ordered Mg0.4Zn0.6O (R3m)
functional: GGA-PBEsol
incompressibility: 134 GPa

ZnRuHf2 (P4/mmm)
functional: GGA-PBEsol
incompressibility: 160 GPa

AlCu2Ru (Pmmm)
functional: PET-OMAD-S (machine-learned potential)
incompressibility: 175 GPa

InGa3Ba (I4mm)
functional: PET-OMAD-S (machine-learned potential)
incompressibility: 46 GPa

Cd3Be2Se5 (R3m)
functional: MACE-MPA-0 (machine-learned potential)
incompressibility: 53 GPa

HfKO3 (C2/m)
functional: GGA-PBEsol
incompressibility: 110 GPa

W6TaTi (Amm2)
functional: EAM (force field)
incompressibility: 253 GPa

ordered Nb4Mo0.5W0.5 (P-1)
functional: r²SCAN
incompressibility: 193 GPa

Pt2Cu5Ag (I4/mmm)
functional: PET-OMAD-S (machine-learned potential)
incompressibility: 169 GPa

InCu3Mg2 (Cmmm)
functional: GGA-PBEsol
incompressibility: 87 GPa

BaMg2Zn2 (I4/mmm)
functional: GGA-PBEsol
incompressibility: 36 GPa

Ag2ZnGeTe4 (I-42m)
functional: GGA-PBEsol
incompressibility: 49 GPa

GaTlCu2Se4 (I-4)
functional: r²SCAN
incompressibility: 61 GPa

In2BeSiN4 (I-42m)
functional: GGA-PBEsol
incompressibility: 170 GPa

InKCl4 (I41/a)
functional: GGA-PBEsol
incompressibility: 13 GPa

HgTeSeS (C2/m)
functional: MACE-MPA-0+D3(BJ) (machine-learned potential)
remark: doubtful: it relaxed to a cell whose proportions differ from the given one's by over 8%
incompressibility: 37 GPa

Ti2Si5C7 (R3m)
functional: GGA-PBEsol
incompressibility: 202 GPa

ordered BiTa0.5Nb0.5O4 (C2)
functional: SevenNet-0 (machine-learned potential)
incompressibility: 122 GPa

VGeP (I4mm)
functional: PET-OMAD-S (machine-learned potential)
incompressibility: 151 GPa

GaZn2Sc3 (P-3m1)
functional: PET-OMat-S (machine-learned potential)
incompressibility: 76 GPa

ZnP2 (P63/mmc)
functional: HSE
incompressibility: 82 GPa
experimental value: ZnP2 (P43212): bulk modulus 62.91 GPa (listed as experimental)

W2ScB4 (Immm)
functional: PET-OMAD-S (machine-learned potential)
incompressibility: 260 GPa

ZnLi2SiTe4 (I-42m)
functional: PET-OMAD-S (machine-learned potential)
incompressibility: 30 GPa

Ca6SeS5 (C2/m)
functional: GGA-PBEsol
incompressibility: 60 GPa

Rh2B3 (P63/mmc)
functional: HSE
incompressibility: 281 GPa

AuAsS2 (P-1)
functional: r²SCAN
incompressibility: 25 GPa

SrCaZnGa (Amm2)
functional: PET-OMat-S (machine-learned potential)
remark: doubtful: it relaxed to a cell whose proportions differ from the given one's by over 8%
incompressibility: 27 GPa

ordered ZnS0.2Se0.6Te0.2 (R3m)
functional: Stillinger-Weber (force field)
incompressibility: 81 GPa

Al2PdPt (Fm-3m)
functional: PET-OMAD-S (machine-learned potential)
incompressibility: 170 GPa

SnZn2AgSr (Imm2)
functional: GGA-PBEsol
incompressibility: 58 GPa

AgKTe (P63/mmc)
functional: GGA-PBEsol
incompressibility: 27 GPa

HgNa2GeSSe3 (Cm)
functional: GGA-PBEsol
incompressibility: 28 GPa